DFT results

| Formula | Space group | System | Method | Remark | Result |
|---|---|---|---|---|---|
| O9 Pb3 Ti2 Zr1 | Pmm2 | (001) slab | r²SCAN | - | surface energy per unit area 0.66 J/m² |
| Bi1 Ru4 Zr3 | R-3m | - | r²SCAN+rVV10 | - | max. atomic moment 0.42 Bohr magnetons; magnetic polarization J 0.08 T; absolute spin polarisation at the Fermi level 95 %; energetic preference for ferromagnetism over the lowest-lying alternative ordering 18 meV per magnetic atom |
| Ba5 Br2 Nb1 O9 Sc2 | P4mm | - | r²SCAN+rVV10 | - | Wulff-averaged surface energy 0.43 J/m²; largest {hkl} Wulff area fraction 72 %; flatness of the Wulff construction 4.56; degree of elongation of the equilibrium particle shape 1; nanoparticle formation energy (size 5 nm) -3.141 eV per atom |
| Be1 Ge2 N4 Zn1 | Pmn21 | - | r²SCAN, without spin-orbit coupling | - | electron band mass 0.27 m_0 |
| K1 Nb1 Se2 | P-6m2 | - | r²SCAN+rVV10 | - | net magnetization 0.00 μ_B/atom |
| Al2 Li3 O4 | P-3m1 | - | r²SCAN | - | shear modulus μ 48 GPa; Young's modulus 126 GPa |
| Al1 Au1 | P21/c | - | r²SCAN | - | average volume per atom 17.5 Å^3/atom |
| F6 Ni1 Pr1 | P-1 | - | r²SCAN+U | - | ρ 5.72 g/cm3; energy relative to competing phases 46 meV atom⁻¹ |
| CsNa3Li12Ge4O16 | I4/m | (101) surface | r²SCAN | - | surface energy per unit area 0.75 J/m² |
| Ag2 Cd2 P3 S9 | R32 | - | a hybrid's calculation of manganese's light (HSE06 ΔSCF on r²SCAN+U's structure, scaled to measurement) | - | Mn²⁺ emission energy 1.45 eV |
| As15 Pd5 Pt3 Si1 | R3 | (01-12) slab, slab: large | the study of adsorption in HSE06+D4 (starting from r²SCAN's structures) | on one of two sides that nearly tie | H adsorption energy (HSE06+D4) -0.29 eV; S adsorption energy (HSE06+D4) -0.08 eV; E_ads(H) − E_ads(S) (HSE06+D4) -0.21 eV |
| RbHf3N4 | P-6m2 | - | r²SCAN | the magnetic order is undecided | net magnetization 0.10 μ_B/atom |
| Cd1 Cs1 Sb1 | P4/nmm | - | r²SCAN+rVV10 | - | average volume per atom 35.9 Å^3/atom |
| Cs8Li4Ge12SbAs3 | R3 | - | r²SCAN | - | net magnetization 0.00 μ_B/atom |
| Sc2Ru3RhAl4 | P4/mmm | - | r²SCAN | - | shear modulus μ 85 GPa; Young's modulus 217 GPa |
| Ca2 O3 Pd1 | Immm | - | r²SCAN | - | ρ 4.95 g/cm3; energy relative to competing phases 59 meV atom⁻¹; cohesive energy of the solid 5.13 eV per atom |
| Cd1 H2 O4 Sn1 | C2/m | - | r²SCAN | - | bulk elastic modulus 99 GPa |
| Cl16 Li31 Mn1 O7 P1 | P4mm | - | HSE06 | - | calculated electronic band gap 3.66 eV |
| Cu3 Sn1 | P4/nmm | - | r²SCAN | - | energy relative to competing phases 114 meV atom⁻¹; density of states at the Fermi level 0.38 per eV per atom |
| scandium dioxide (ScO2) | C2/m | - | r²SCAN | - | average volume per atom 10.5 Å^3/atom |
| Hf7Pd35Te12 | C2/m | - | r²SCAN | - | calculated electronic band gap 0.00 eV |
| Al2 Cr2 Se5 | R-3m | - | r²SCAN+rVV10 | - | average volume per atom 22.3 Å^3/atom |
| Ag2 Ba2 O5 | Pbam | - | r²SCAN | - | ΔHf -1.42 eV per atom |
| Ni1 Pd3 Si4 | Pm | (011) slab | RPBE | - | RPBE-calculated adsorption energy E_ads for OH -1.20 eV |
| Al4 B32 Ba1 Ge2 W30 | Cmmm | - | r²SCAN | - | average volume per atom 11.3 Å^3/atom |
| LuY4Co4Al3 | Cmcm | (001) surface | r²SCAN | - | surface energy per unit area 1.53 J/m² |
| F1 N3 O2 S4 | P21/c | - | r²SCAN+rVV10 | - | net magnetization 0.00 μ_B/atom |
| Rh4 Te4 Zr3 | I-42m | (100) slab | r²SCAN | on (100), with the saddle 0.80 eV below the gas | DFT-r2SCAN reaction barrier for H2 dissociation starting from the free molecule and clean surface 0 eV |
| Be4 N4 Si1 | Pnnm | interstitial copper atom (Cu_i) | the study of a defect (r²SCAN, against HSE06's band edges, with one trapped carrier's self-interaction removed) | - | formation energy of the defect with the Fermi level at mid-gap, under growth conditions that favour it 4.99 eV; interstitial incorporation energy of copper from its elemental phase, with the Fermi level at the centre of the band gap 4.99 eV |
| MoCoGe | F-43m | - | r²SCAN | - | bulk elastic modulus 205 GPa |
| HfTiN2 | P63/mmc | - | r²SCAN | - | ΔHf -1.90 eV per atom |
| fcc metallic silver | - | - | r²SCAN+rVV10 | - | ΔHf 0.00 eV per atom |